When OsReSi₄ (Cm, monoclinic) is calculated with r2SCAN meta-GGA, the heat of formation is -0.3 eV atom⁻¹.
We ran r2SCAN meta-GGA on Rb2BeMnF6 (Fm-3m) and found that its heat of formation is -3.0 eV atom⁻¹.
When Fe₂La₂SrO₇ (I4mm, tetragonal) is calculated with r2SCAN+U, the heat of formation is -2.9 eV atom⁻¹.
We ran r2SCAN meta-GGA on AlBaNaTe₃ (Cmcm, orthorhombic) (without spin polarization) and found that its heat of formation is -1.2 eV atom⁻¹.
We ran r2SCAN meta-GGA on SrRh4BiAs2 (P4/mmm) and found that its heat of formation is -0.6 eV atom⁻¹.
When InHfOs₂ (Fm3̄m, cubic) is calculated with r2SCAN meta-GGA, the heat of formation is -0.2 eV atom⁻¹.
We ran r2SCAN meta-GGA on Gd(SeO3)F (P21/m) and found that its heat of formation is -2.5 eV atom⁻¹.
When TlIO3 (R3m) is measured, the formation enthalpy is -267.4 kJ/mol (298.15 K, evaluated thermochemical data). When TlIO3 (R3m) is calculated with r2SCAN meta-GGA, the heat of formation is -0.6 eV atom⁻¹.
We ran r2SCAN meta-GGA on CoLuSi (P6₃mc, hexagonal) and found that its heat of formation is -0.6 eV atom⁻¹.
We ran r2SCAN+rVV10 on CoCsCl₃ (P6₃/mmc, hexagonal) and found that its heat of formation is -1.7 eV atom⁻¹.
When Pt₂TeCl₄ (Pm, monoclinic) is calculated with rev-vdW-DF2, the heat of formation is -0.5 eV atom⁻¹.
When TaTiTe₄ (P3̄1m, trigonal) is calculated with r2SCAN+rVV10, the heat of formation is -0.6 eV atom⁻¹.
When Bi₂O₅SCl₂ (C2/c, monoclinic) is calculated with r2SCAN meta-GGA, the heat of formation is -1.3 eV atom⁻¹.
Measurements on Cr2S3 (phase not stated) find a formation enthalpy of -110 kcal/mol (298 K). We ran r2SCAN meta-GGA on Cr₂S₃ (Pbcn, orthorhombic) and found that its heat of formation is -1.0 eV atom⁻¹.
We ran DFT (PBE) on BeLiPO₄ (I4̄, tetragonal) and found that its heat of formation is -2.5 eV atom⁻¹.
We ran DFT (PBE) on Mg4Cr3O13 (I-42m) and found that its heat of formation is -2.1 eV atom⁻¹.
We ran r2SCAN meta-GGA on LuGdBaO₄ (Cmcm, orthorhombic) and found that its heat of formation is -3.5 eV atom⁻¹.
Experiment gives CoF3 (R-3c) a formation enthalpy of -185 kcal/mol, or -2.006 eV/atom (298 K). We ran r2SCAN+U on CoF₃ (C222₁, orthorhombic) and found that its heat of formation is -2.1 eV atom⁻¹.
We ran r2SCAN+U+rVV10 on Tl3Fe2Br2Cl7 (C2/m) and found that its heat of formation is -1.1 eV atom⁻¹.
We ran r2SCAN+U on Cr₂NaRbO₄ (R3̄m, rhombohedral) and found that its heat of formation is -2.1 eV atom⁻¹.
We ran r2SCAN meta-GGA on Fe₂MnGe₂ (Pmma, orthorhombic) and found that its heat of formation is 0.0 eV atom⁻¹.
When Al₂BeSe₄ (I4̄, tetragonal) is calculated with r2SCAN+rVV10, the heat of formation is -1.0 eV atom⁻¹.
When AlAu₄ (P4/mcc, tetragonal) is calculated with r2SCAN meta-GGA, the heat of formation is -0.1 eV atom⁻¹.
We ran r2SCAN meta-GGA on Ni₃MgO₄ (Pm3̄m, cubic) and found that its heat of formation is -1.6 eV atom⁻¹.
When AuGeP (R3m) is calculated with r2SCAN+rVV10, the heat of formation is -0.1 eV atom⁻¹.
When Tc₃U₃Th₄ (P6₃mc, hexagonal) (without spin polarization) is calculated with r2SCAN meta-GGA, the heat of formation is 0.0 eV atom⁻¹.
We ran r2SCAN+U on K4Ni3F12 (I41/amd) and found that its heat of formation is -2.5 eV atom⁻¹.
When NdSn2Sb2 (P4/nmm) is calculated with r2SCAN+rVV10, the heat of formation is -0.5 eV atom⁻¹.
When A15 RhV₃ is calculated with r2SCAN meta-GGA, the heat of formation is -0.4 eV atom⁻¹.
We ran r2SCAN+U on Li2VO2F (P-3m1) and found that its heat of formation is -2.7 eV atom⁻¹.
When Cs₃BO₃ (P6₃/m, hexagonal) is calculated with DFT (PBE), the heat of formation is -1.8 eV atom⁻¹.
We ran HSEsol on AgKSe (P6₃/mmc, hexagonal) and found that its heat of formation is -0.8 eV atom⁻¹.